DFT results

Compound; Symmetry; Case; Functional; Result; measured
hexagonal titanium dioxide; #180; (10-10) biaxial strain, ε = +1%; optB88-vdW; "energy relative to the unstrained cell 1.014 meV/atom; mean in-plane stress, positive in tension 0.811 GPa"; -
MnFe3; P-6m2; -; DFT (LDA); formation energy -0.1 eV/atom; -
2H-WS2; P63/mmc; -; LDA (VWN); hole mass (harmonic mean over directions) 0.675 m_e; WS2 (single-layer 2H, P63/mmc): hole mass = 0.45 m_e (monolayer, doped, 85 K, ARPES)
rhombohedral AlGaO3; #161; (11-20) biaxial strain, ε = -1%; MACE-MPA-0 (machine-learned potential); "energy relative to the unstrained cell 2.408 meV/atom; mean in-plane stress, positive in tension -4.202 GPa"; -
akimotoite (MgSiO3); R-3; -; SevenNet-l3i5 (machine-learned potential); volume 9 Å³/atom; volume = 8.75 Å³/atom (diffraction)
LuAuSn; F-43m; -1.6% uniaxial strain along [001]; DFT-PBE; theoretical band gap 0.0 eV; -
trigonal LiBSe2; #156; -; DFT (LDA); volume 17 Å³/atom; -
h-ScN; P63/mmc; -; HSEsol; theoretical smallest direct gap 2.193 eV; ScN (rock-salt, Fm-3m): smallest direct gap = 2.1 eV
zinc-blende InP; F-43m; -; DFT-PBEsol; bulk modulus 68 GPa; bulk modulus = 71 GPa (from measured elastic constants)
orthorhombic Pd5NiGe3; #38; -; DFT-PBEsol; volume 14 Å³/atom; -
monoclinic Li6Fe5CoO12; #12; -; PBE+U; formation energy -1.9 eV/atom; -
wurtzite SiGe; P63mc; -; GFN1-xTB (tight binding); volume 23 Å³/atom; -
Ti2InC; P63/mmc; +2.25% uniaxial strain along [11-20], other dimensions held; DFT-PBE; "density of states within about 0.2 eV of the Fermi level 0.315 states/eV per atom; energy relative to the unstrained cell 6.579 meV/atom; uniaxial stress, positive in tension 5.989 GPa"; -
monoclinic TiMoNb3Ru5; #6; [100] axis strained uniaxially by +2%; DFT-PBE; "density of states within about 0.2 eV of the Fermi level 0.725 states/eV per atom; energy relative to the unstrained cell 4.471 meV/atom; uniaxial stress, positive in tension 4.477 GPa"; -
Ba2LaRuO6; C2/m; -; DFT-PBEsol; net magnetic moment 0.3 μB/atom; -
Nb5Ge3; I4/mcm; -2% biaxial strain in the (001) plane; DFT-r2SCAN; strain normal to the (001) plane 1.696 %; -